1T-CrTe2 | optB88-vdW | volume 26.1 Å³/atom
TiNiSb (space group F-43m) | AM05 | volume 16.8 Å³/atom; vs measured: volume 16.87 Å³/atom (diffraction)
CdI2-type CoBr2 | rVV10 | volume 24.6 Å³/atom
rock salt NaH | PET-OMATPES (a learned potential that was trained on r²SCAN), at its own relaxed structure and not DFT's | volume 13.6 Å³/atom; vs measured: volume 14.53 Å³/atom (diffraction)
fluorite-type LaH2 | r²SCAN+D3 | volume 14.9 Å³/atom; vs measured: volume 15.09 Å³/atom (diffraction)
Na2ZnSn2S6 (space group Fdd2) | r²SCAN+rVV10 | volume 25.1 Å³/atom; vs measured: volume 25.28 Å³/atom (293 K, diffraction)
CuFeSe2 (space group P-42m) | r²SCAN0 | volume 22.7 Å³/atom; vs measured: CuFeSe2 (P-42c): volume 21.12 Å³/atom (diffraction)
P2Se5 (space group P2_1/c) | rVV10 | volume 26.9 Å³/atom; vs measured: volume 26.97 Å³/atom (295 K, diffraction)